Computed values

We ran LDA on CuAu-ordered InGaP2 (P-4m2) (-2.4% biaxial strain in the (001) plane) and found that its orientationally averaged effective hole mass (harmonic average) is 0.151 m_e.
We ran r²SCAN on SnSiAs$_2$ (I-42d, No. 122) and found that its volume is 24.3 A^3/atom.
We ran WC on SrPbSn$_2$O$_6$ (I-42m, No. 121) (biaxially strained by -1.5% in the (100) plane) and found that its electron band mass is 0.41 m_e.
When LiAuBr$_2$ (R-3m, No. 166) is calculated with r²SCAN, the electron band mass is 0.43 m_e.
We ran PBEsol on Ti$_2$FeNi$_9$ (P4/mmm, No. 123) and found that its electronic density of states near the Fermi level (within about 0.4 eV) is 0.596 states/eV per atom, its electron spin polarization in an energy window around E$_F$ is -22.06 % and its largest local spin magnetic moment μ$_{spin}$ is 3.018 μB.
We ran LDA on In2GaAlN4 (Amm2) (+1% uniaxial strain along [100]) and found that its 50th-percentile optical transition energy is 5.830 eV.
We ran rev-vdW-DF2 on Ta$_3$WSe$_8$ (R-3m, No. 166) and found that its formation enthalpy is -0.66 eV/atom.
We ran PBEsol on FeRh$_2$Al$_3$ (P4/mmm, No. 123) (remark: doubtful: the average over energy may be far from the value at the Fermi level itself, and can even change the other way) and found that its electronic density of states near the Fermi level (within about 0.2 eV) is 0.561 states/eV per atom.
We ran r²SCAN on La$_4$Ti$_3$O$_{12}$ (R-3, No. 148) (remark: doubtful) and found that its electron band mass is 1.79 m_e.
We ran HSE06 on PbHgS$_2$ (Amm2, No. 38) (pressure: 4 GPa) and found that its electronic density of states near the Fermi level (within about 0.2 eV) is 0.142 states/eV per atom.
When CsCl-type CaHg (Pm-3m, No. 221) is calculated with r²SCAN, the bulk modulus B is 42 GPa.
We ran r²SCAN on Mg$_5$Zr$_3$ (I4/mmm, No. 139) and found that its volume is 22.1 A^3/atom.
When TaW$_4$ (I4/m, No. 87) is calculated with PBEsol, the volume is 16.0 A^3/atom.
We ran PBEsol on LuCoGa$_5$ (P4/mmm, No. 123) and found that its volume is 16.2 A^3/atom.
We ran r²SCAN on Ni$_4$Au$_5$ (I4/mmm, No. 139) (constrained to the Pd$_4$Au$_5$ lattice) and found that its theoretical bandgap is 0.00 eV.
We ran vdW-DF-C09 on LuZnPTe (R-3m, No. 166) (remark: doubtful: it includes the strain energy of another functional's geometry) and found that its formation enthalpy is -0.79 eV/atom.
We ran PBEsol on Be2C (Fm-3m) and found that its volume is 6.7 A^3/atom. Experiment gives it a volume of 6.77 Å³/atom (diffraction).
We ran PBEsol on K$_5$CuP$_2$ (R-3m, No. 166) and found that its bulk modulus B is 21 GPa.
When Na$_2$TlAsO$_4$ (I-42m, No. 121) is calculated with HSE06, the electron band mass is 0.67 m_e.
We ran PBEsol on RuCu$_2$ (Cmcm, No. 63) and found that its lowest zone-centre optic mode frequency (negative when imaginary) is 130.7 cm-1.
We ran PBEsol on Au$_6$ZnGa (Cmmm, No. 65) and found that its electronic density of states near the Fermi level (within about 0.4 eV) is 0.280 states/eV per atom and its energy per atom referenced to the Fmmm atomic arrangement is 0.248 meV/atom.
We ran OFR2 on Ag4Fe2Sn2Se7S (Pm) (at 4 GPa) and found that its largest local spin magnetic moment μ$_{spin}$ is 3.159 μB.
We ran r2SCAN+rVV10 on PoSe2 (R-3m) and found that its second-order elastic constant C$_{13}$ is 14.64 GPa, its second-order elastic constant C$_{33}$ is 30.85 GPa, its second-order elastic constant C$_{44}$ is 9.93 GPa and its ν (Hill average) is 0.266.
We ran GFN1-xTB (tight binding) on TaW$_3$S$_2$Se$_6$ (P-6m2, No. 187) and found that its electronic density of states near the Fermi level (within about 0.4 eV) is 0.263 states/eV per atom.